Computed values

crystal & space group & system & method & V/N [Å^3/atom] & experimental value \\
\hline
TaS$_2$H & R3m & - & r²SCAN+D3(BJ) & 15.0 & - \\
CrFeCoSi & F-43m & - & MACE-MPA-0 (machine-learned potential) & 10.9 & - \\
Al$_7$P$_4$Sb$_3$ & R3m & - & HISS & 23.8 & - \\
MgCdZn$_2$O$_4$ & Pmm2 & - & PBEsol & 12.7 & - \\
BaBi$_2$B$_2$O$_7$ & R32 & - & r2SCAN & 14.5 & - \\
YAuSi & P6$_3$mc & - & MACE-MPA-0 (machine-learned potential) & 20.6 & volume = 20.03 Å³/atom (diffraction) \\
RuAl & P2$_1$3 & - & HISS & 13.5 & RuAl (Pm-3m): volume = 13.39 Å³/atom (diffraction) \\
Mg$_2$CdZn$_2$O$_5$ & Imm2 & - & r²SCAN+D3(BJ) & 12.5 & - \\
Sc$_2$S$_3$ & R-3 & at 0.5 GPa & MACE-MPA-0 (machine-learned potential) & 21.6 & - \\
Cu$_5$Si & P-62m & -3% uniaxial strain along [11-20] & PBEsol & 11.4 & - \\
B1 MgTe & - & - & r2SCAN & 26.3 & MgTe (P63mc): volume = 32.42 Å³/atom (diffraction) \\
PbTe & P6$_3$/mmc & - & r2SCAN & 35.4 & PbTe (Fm-3m): volume = 33.36 Å³/atom (120 K, diffraction) \\
Nb$_2$Pd & Fmmm & -1% biaxial strain in the (100) plane & PBEsol & 16.3 & - \\
Ba$_2$N$_2$Br & C2/c & -2.4% uniaxial strain along [100] & r2SCAN & 24.9 & - \\
In$_3$GaS$_2$Te$_4$ & P1 & - & PBEsol & 31.5 & - \\
LiCd$_2$GaS$_4$ & I-42m & - & PET-OMat-S (machine-learned potential) & 23.3 & - \\
CaZrF$_6$ & Cmme & - & MS1 & 13.1 & - \\
Zn$_4$As$_2$IBr & I-4 & - & rev-vdW-DF2 & 26.6 & - \\
KNO$_3$ & R32 & - & PBEsol & 17.1 & KNO3 (R3m): volume = 15.53 Å³/atom (298 K, diffraction) \\
Ag$_2$BeSe$_4$Ti & I$\bar{4}$ & - & SevenNet-0 (machine-learned potential) & 24.1 & - \\
K$_4$SeTe & R-3m & - & r2SCAN & 41.7 & - \\
KLi$_2$Bi & Pmmn & - & PBEsol & 28.2 & - \\
HgZnSeS & Cc & -2.4% uniaxial strain along [010] & HSE06 & 24.1 & - \\
Ga$_4$C$_3$ & R-3m & +1.6% biaxial strain in the (0001) plane & HSE06 & 12.6 & - \\
Mo$_2$Pd$_5$Ir & Amm2 & - & HSE06 & 14.6 & - \\
Ca2N2S & C2/c & - & PET-MAD-S 1.6 (machine-learned potential) & 17.6 & - \\
KLi$_2$P & R-3m & - & r2SCAN & 21.9 & - \\
GeBi$_2$Te$_4$ & R-3m & - & r²SCAN+rVV10 & 32.5 & volume = 29.61 Å³/atom (diffraction) \\
CsClF$_6$ & R-3m & +2% uniaxial strain along [11-20] & PET-MAD-S 1.6+D3(BJ) (machine-learned potential) & 17.2 & - \\
In5N2PSbAs & Cm & - & rev-vdW-DF2 & 23.7 & - \\
NbZr$_2$CN$_2$ & Imm2 & - & TM & 11.8 & - \\
Ag$_2$CdSiSeTe$_3$ & Cm & - & LDA & 28.6 & - \\